DFT results

ordered In0.2Ga0.8Sb (R3m) ((0001) plane strained biaxially by +1%) was studied in DFT-PBEsol, where its volume equals 30.2 Å³/atom. WMoS4 (P-6m2) was studied in rev-vdW-DF2 (remark: without LO-TO splitting), where its highest zone-center phonon equals 460 cm-1. Pd3Al7 (Im-3m) was studied in EAM (force field) (remark: without LO-TO splitting), where its highest zone-center phonon equals 312 cm-1. Within DFT-PBEsol, Pr2NiTiO6 (Fm-3m) is found to have a density of states at the Fermi level of 2.375 states/eV per atom and a largest spin moment on one atom of 2.037 μB. rock-salt yttrium antimonide (Fm-3m) was studied in DFT-r2SCAN (remark: without LO-TO splitting), where its highest zone-center phonon equals 159 cm-1. YInGaN3 (C2/m) was studied in DFT-PBEsol, where its hole mass (harmonic mean over directions) equals 0.658 m_e. Within PET-OMat-S (machine-learned potential), Ni3Cu3In2 (R3m) (at 3 GPa) is found to have a volume of 13.3 Å³/atom. gallium(II) sulfide (GaS) (P-6m2) was studied in PBE+D3(BJ), where its volume equals 21.7 Å³/atom. In experiments on GaS (P63/mmc), the volume is 21.57 Å³/atom (diffraction).